First-principles data

Sr₂MgB₂O₆ in No. 12 / GGA-PBEsol / lattice parameter a 9.013 angstrom / lattice parameter b 5.135 angstrom / c-axis length 6.072 angstrom / crystallographic density Dx 4.278 g/cc / average nearest-neighbor distance ⟨dNN⟩ 1.660 angstrom / conventional unit-cell parameter β 118.8 °; vs measured: a = 9.046, b = 5.158, c = 6.103 Å (single crystal, 113 K, single-crystal X-ray diffraction, on the paper's own axes)
Ta4Nb3C7 in R-3m, +2% biaxial strain in the (0001) plane / GGA-PBE / lattice parameter a 3.231 angstrom / c-axis length 53.55 angstrom / crystallographic density Dx 11.18 g/cc / average nearest-neighbor distance ⟨dNN⟩ 2.252 angstrom / minimum distance from Nb to its nearest neighbors 2.259 angstrom / longest center-to-vertex distance in the Nb coordination polyhedron 2.272 angstrom
Cd₂PI in No. 160, +2% [11̄00] uniaxial strain / GGA-PBEsol / lattice parameter a 4.395 angstrom / c-axis length 22.54 angstrom / crystallographic density Dx 5.135 g/cc / average nearest-neighbor distance ⟨dNN⟩ 2.588 angstrom / minimum distance from P to its nearest neighbors 2.437 angstrom / longest center-to-vertex distance in the P coordination polyhedron 2.526 angstrom
Ti₃PtSi₄ in No. 6 / GGA-PBEsol / lattice parameter a 4.924 angstrom / lattice parameter b 3.716 angstrom / c-axis length 6.330 angstrom / crystallographic density Dx 6.468 g/cc / average nearest-neighbor distance ⟨dNN⟩ 2.463 angstrom / conventional unit-cell parameter β 91.65 °
Cd₂HgS₃ in No. 156 / GGA-PBE / lattice parameter a 4.213 angstrom / c-axis length 10.30 angstrom / crystallographic density Dx 5.469 g/cc / average nearest-neighbor distance ⟨dNN⟩ 2.575 angstrom / minimum distance from Cd to its nearest neighbors 2.571 angstrom / longest center-to-vertex distance in the Cd coordination polyhedron 2.574 angstrom
potassium hexafluoroarsenate (KAsF₆) in No. 148 / r²SCAN / lattice parameter a 7.306 angstrom / c-axis length 7.172 angstrom / crystallographic density Dx 3.427 g/cc / average nearest-neighbor distance ⟨dNN⟩ 1.880 angstrom; vs measured: a = 7.348, c = 7.274 Å (291 K, diffraction)
FeCrSiGe in No. 4, ε_biax = +1% in the (100) plane / GGA-PBEsol / lattice parameter a 4.553 angstrom / lattice parameter b 4.588 angstrom / c-axis length 4.633 angstrom / crystallographic density Dx 7.158 g/cc / average nearest-neighbor distance ⟨dNN⟩ 2.319 angstrom / minimum distance from Si to its nearest neighbors 2.263 angstrom
Pd5CdAs in P4/mmm / GGA-PBE / lattice parameter a 4.050 angstrom / c-axis length 7.087 angstrom / crystallographic density Dx 10.28 g/cc / average nearest-neighbor distance ⟨dNN⟩ 2.612 angstrom / minimum distance from Pd to its nearest neighbors 2.511 angstrom / longest center-to-vertex distance in the Pd coordination polyhedron 2.887 angstrom; vs measured: a = 3.976, c = 6.987 Å (powder XRD)
ZrVSe4 in Pc / GGA-PBEsol / lattice parameter a 6.235 angstrom / lattice parameter b 6.325 angstrom / c-axis length 6.544 angstrom / crystallographic density Dx 5.975 g/cc / average nearest-neighbor distance ⟨dNN⟩ 2.524 angstrom / conventional unit-cell parameter β 99.39 °
Se in C2/m, at 4.5 GPa / GGA-PBEsol / lattice parameter a 6.488 angstrom / lattice parameter b 3.697 angstrom / c-axis length 5.153 angstrom / crystallographic density Dx 6.367 g/cc / average nearest-neighbor distance ⟨dNN⟩ 2.644 angstrom / minimum distance from Se to any other atom 2.633 angstrom; vs measured: Se (gray, hexagonal, P3121) at ambient pressure: density = 4.809 g/cm³
SrAl₂ZrO₆ in No. 44, ε_biax = -0.8% in the (001) plane / GGA-PBE / lattice parameter a 5.323 angstrom / lattice parameter b 7.458 angstrom / c-axis length 5.292 angstrom / crystallographic density Dx 5.198 g/cc / average nearest-neighbor distance ⟨dNN⟩ 1.968 angstrom / minimum distance from Al to its nearest neighbors 1.849 angstrom
Sc₂Y₂AlN₅ in No. 160, ε_biax = +2.25% in the (0001) plane / GGA-PBEsol / lattice parameter a 3.304 angstrom / c-axis length 38.86 angstrom / crystallographic density Dx 4.945 g/cc / average nearest-neighbor distance ⟨dNN⟩ 2.280 angstrom / minimum distance from N to its nearest neighbors 2.199 angstrom / longest center-to-vertex distance in the N coordination polyhedron 2.387 angstrom
CdZn₃S₂Se₂ in No. 156, under 6 GPa / GGA-PBE / lattice parameter a 3.889 angstrom / c-axis length 13.01 angstrom / crystallographic density Dx 5.171 g/cc / average nearest-neighbor distance ⟨dNN⟩ 2.372 angstrom / minimum distance from Cd to its nearest neighbors 2.472 angstrom / longest center-to-vertex distance in the Cd coordination polyhedron 2.549 angstrom
PtNiGeSi in No. 31, ε_biax = +1.6% in the (100) plane / GGA-PBE / lattice parameter a 3.500 angstrom / lattice parameter b 5.599 angstrom / c-axis length 6.070 angstrom / crystallographic density Dx 9.898 g/cc / average nearest-neighbor distance ⟨dNN⟩ 2.403 angstrom / minimum distance from Ni to its nearest neighbors 2.444 angstrom
TaVO₅ in No. 6 / GGA-PBE / lattice parameter a 3.846 angstrom / lattice parameter b 3.688 angstrom / c-axis length 6.545 angstrom / crystallographic density Dx 5.694 g/cc / average nearest-neighbor distance ⟨dNN⟩ 1.833 angstrom / conventional unit-cell parameter β 101.5 °
PdAu₂ in No. 63 / GGA-PBE / lattice parameter a 4.071 angstrom / lattice parameter b 12.22 angstrom / c-axis length 4.095 angstrom / crystallographic density Dx 16.31 g/cc / average nearest-neighbor distance ⟨dNN⟩ 2.866 angstrom
Ag3AuCu2Sn2 in Pm / GGA-PBEsol / lattice parameter a 5.844 angstrom / lattice parameter b 4.532 angstrom / c-axis length 5.869 angstrom / crystallographic density Dx 10.84 g/cc / average nearest-neighbor distance ⟨dNN⟩ 2.762 angstrom / conventional unit-cell parameter β 119.3 °
Al2SeS in R3m, +2.4% biaxial strain in the (0001) plane / PBE+D3(BJ) / lattice parameter a 3.724 angstrom / c-axis length 47.30 angstrom / crystallographic density Dx 2.894 g/cc / average nearest-neighbor distance ⟨dNN⟩ 2.407 angstrom / minimum distance from Al to its nearest neighbors 2.363 angstrom / longest center-to-vertex distance in the Al coordination polyhedron 2.566 angstrom
ReFe2Si7 in Cmcm / GGA-PBE / lattice parameter a 3.065 angstrom / lattice parameter b 8.555 angstrom / c-axis length 20.41 angstrom
scandium oxide (Sc₂O₃) in No. 12 / r²SCAN / lattice parameter a 11.86 angstrom / lattice parameter b 3.161 angstrom / c-axis length 6.777 angstrom / crystallographic density Dx 3.775 g/cc / average nearest-neighbor distance ⟨dNN⟩ 2.039 angstrom / conventional unit-cell parameter β 107.2 °; vs measured: Sc2O3 (cubic, Ia-3): density = 3860 kg/m³
Sn₂GeSi₅ in No. 8, +0.8% [001] uniaxial strain / GGA-PBEsol / lattice parameter a 8.057 angstrom / lattice parameter b 8.115 angstrom / c-axis length 5.788 angstrom / crystallographic density Dx 3.953 g/cc / average nearest-neighbor distance ⟨dNN⟩ 2.445 angstrom / minimum distance from Sn to its nearest neighbors 2.555 angstrom
Pb₂SnTiO₆ in No. 160 / GGA-PBE / lattice parameter a 5.736 angstrom / c-axis length 14.19 angstrom / crystallographic density Dx 8.341 g/cc / average nearest-neighbor distance ⟨dNN⟩ 2.082 angstrom / minimum distance from Sn to its nearest neighbors 2.034 angstrom / longest center-to-vertex distance in the Sn coordination polyhedron 2.141 angstrom
bismuth telluride (Bi₂Te₃) in No. 166 / PBE+D3(BJ) / lattice parameter a 4.384 angstrom / c-axis length 30.12 angstrom / crystallographic density Dx 7.958 g/cc / average nearest-neighbor distance ⟨dNN⟩ 3.102 angstrom / minimum distance from Bi to its nearest neighbors 3.068 angstrom / longest center-to-vertex distance in the Bi coordination polyhedron 3.238 angstrom; vs measured: a = 4.383, c = 30.487 Å (293 K, maximum-melting composition, slightly Bi-rich), density = 7.7 g/cm³ (300 K)
GeSi₃C₄ in No. 156, ε_biax = -0.5% in the (0001) plane / GGA-PBEsol / lattice parameter a 3.099 angstrom / c-axis length 10.21 angstrom / crystallographic density Dx 4.008 g/cc / average nearest-neighbor distance ⟨dNN⟩ 1.891 angstrom / minimum distance from Ge to its nearest neighbors 1.924 angstrom / longest center-to-vertex distance in the Ge coordination polyhedron 1.988 angstrom
SrPbSn₂O₆ in No. 38 / GGA-PBE / lattice parameter a 8.232 angstrom / lattice parameter b 5.816 angstrom / c-axis length 5.854 angstrom / crystallographic density Dx 7.444 g/cc / average nearest-neighbor distance ⟨dNN⟩ 2.154 angstrom
FeRh2O4 in I41/amd / PBE+U / lattice parameter a 6.089 angstrom / c-axis length 8.795 angstrom
FeNiB₂ in No. 119 / GGA-PBE / lattice parameter a 2.954 angstrom / c-axis length 14.71 angstrom / crystallographic density Dx 7.045 g/cc / average nearest-neighbor distance ⟨dNN⟩ 1.956 angstrom
GeSiCSn in No. 31, -3% [100] uniaxial strain / GGA-PBEsol / lattice parameter a 3.006 angstrom / lattice parameter b 8.563 angstrom / c-axis length 5.114 angstrom / crystallographic density Dx 5.838 g/cc / average nearest-neighbor distance ⟨dNN⟩ 2.137 angstrom / minimum distance from Si to its nearest neighbors 1.856 angstrom
Ru₃Ir in No. 25, ε_biax = +3% in the (001) plane / GGA-PBE / lattice parameter a 2.810 angstrom / lattice parameter b 4.446 angstrom / c-axis length 4.650 angstrom / crystallographic density Dx 14.16 g/cc / average nearest-neighbor distance ⟨dNN⟩ 2.711 angstrom / minimum distance from Ir to its nearest neighbors 2.715 angstrom
KNbO3 in P4mm, -2.4% biaxial strain in the (001) plane / GGA-PBE / lattice parameter a 3.898 angstrom / crystallographic density Dx 3.964 g/cc / average nearest-neighbor distance ⟨dNN⟩ 2.078 angstrom / minimum distance from Nb to its nearest neighbors 1.791 angstrom / longest center-to-vertex distance in the Nb coordination polyhedron 1.994 angstrom / strain along the (001) plane normal 17.90 %; vs measured: unstrained KNbO3 (perovskite type): density = 4.62 g/cm³ (X-ray cell volume); unstrained KNbO3 (tetragonal, P4mm): a = 3.997, c = 4.063 Å
Sn2SiGeO8 in Pmmm / r²SCAN / lattice parameter a 3.002 angstrom / lattice parameter b 6.398 angstrom / c-axis length 6.521 angstrom / crystallographic density Dx 6.181 g/cc / average nearest-neighbor distance ⟨dNN⟩ 1.901 angstrom / minimum distance from Sn to its nearest neighbors 1.969 angstrom
SnSiC₂ in No. 122 / GGA-PBE / lattice parameter a 4.744 angstrom / c-axis length 9.314 angstrom / crystallographic density Dx 5.412 g/cc / average nearest-neighbor distance ⟨dNN⟩ 1.980 angstrom